Simulation summary

KZrPO5 (C2/c, #15) by PBEsol (remark: doubtful) → hole effective mass (harmonic mean over directions) 0.813 m0
BaCdW2O8 (I-4m2, #119) by r2SCAN+rVV10 (remark: doubtful) → hole effective mass (harmonic mean over directions) 2.374 m0
LiBa2CuSb2 (P-6m2) by MVS → hole effective mass (harmonic mean over directions) 0.203 m0
PNO2Cl6 (C2/m) by rVV10 (remark: doubtful) → hole effective mass (harmonic mean over directions) 2.700 m0
NaLi2F3 (I4/mmm, #139) by r²SCAN → hole effective mass (harmonic mean over directions) 1.949 m0
Mg3ZnSe2Te2 (R3m, #160) by r²SCAN → hole effective mass (harmonic mean over directions) 0.401 m0
CsLiSeO4 (F-43m, #216) by r²SCAN (remark: doubtful) → hole effective mass (harmonic mean over directions) 2.367 m0
Li2SnSe3 (Imm2) by r²SCAN → hole effective mass (harmonic mean over directions) 1.130 m0
HfPb2GeO8 (Imm2, #44) by PBEsol (remark: doubtful: the gap is so narrow that the bands may be inverted) → hole effective mass (harmonic mean over directions) 1.655 m0
Cs2RbAuC4N4 (Cc, #9) by PBEsol (remark: doubtful) → hole effective mass (harmonic mean over directions) 5.533 m0
Ba5V4O15 (P-3m1, #164) by HLE17 (remark: doubtful) → hole effective mass (harmonic mean over directions) 1.769 m0
In4Al2AsP5 (P3m1, #156) by PBEsol → hole effective mass (harmonic mean over directions) 0.192 m0, shear modulus (VRH average) 34.50 GPa, VRH Young's modulus 88.98 GPa, elastic stiffness c11 123.2 GPa, elastic stiffness c12 47.29 GPa
BaCd3Se4 (P63/mmc) by PBEsol (remark: doubtful) → hole effective mass (harmonic mean over directions) 0.477 m0
CaPdH6 (R-3m) by LDA (VWN) → hole effective mass (harmonic mean over directions) 0.336 m0
Mg4InGaP2N8 (Pm, #6) by PBEsol (remark: doubtful) → hole effective mass (harmonic mean over directions) 1.619 m0
RbScGeBr3Cl3 (P1, #1) by LDA (remark: doubtful: it relaxed to a cell whose proportions differ from the given one's by over 8%) → hole effective mass (harmonic mean over directions) 1.618 m0, enthalpy of mixing ΔH_mix from the P312 end members RbScGeCl6 and RbScGeBr6 -3.128 meV per atom
CaMg2Sb2 (C2/m, #12) by PBEsol → hole effective mass (harmonic mean over directions) 0.205 m0, shear modulus (VRH average) 27.46 GPa, VRH Young's modulus 67.84 GPa, VRH Poisson's ratio 0.235, polycrystalline longitudinal sound velocity 4.476 km/s, polycrystalline transverse sound velocity 2.633 km/s [experiment: CaMg2Sb2 (P-3m1): longitudinal speed of sound = 4.33 km/s (polycrystal), transverse speed of sound = 2.716 km/s (polycrystal)]
NaSnGaF6 (P3, #143) by HSE06 (remark: doubtful) → hole effective mass (harmonic mean over directions) 5.022 m0
Li2Al2SeTe3 (C2, #5) by r²SCAN → hole effective mass (harmonic mean over directions) 0.523 m0, highest zone-center phonon frequency of the computed cell 356.7 1/cm
In2TeS4 (C2/m, #12) by rev-vdW-DF2 → hole effective mass (harmonic mean over directions) 0.706 m0
KCuO (Cmcm, #63) by PBEsol (remark: doubtful) → hole effective mass (harmonic mean over directions) 0.736 m0
Pb6SSe3Te2 (C2/m, #12) by PBEsol (remark: doubtful: the gap is so narrow that the bands may be inverted) → hole effective mass (harmonic mean over directions) 0.110 m0
MnAlSn (I4mm) by LDA+SOC (remark: doubtful: the gap is so narrow that the bands may be inverted) → hole effective mass (harmonic mean over directions) 1.706 m0
Na2ThP2 (P-3m1, #164) by LDA+SOC (remark: doubtful) → hole effective mass (harmonic mean over directions) 1.175 m0